{"compound": "silver gallium ditelluride", "space_group": "I-42d", "experimental value": "band gap = 1.32 eV", "method": "r²SCAN+rVV10", "calculated smallest direct gap [eV]": 0.75}
{"compound": "Mn4Co5Ga", "space_group": "P4/mmm", "method": "Meep, on r²SCAN", "extinction ratio of the wire-grid polariser at a wavelength of 365 nm [dB]": 36.8, "wire grid polarizer transmission (365 nm) [%]": 67}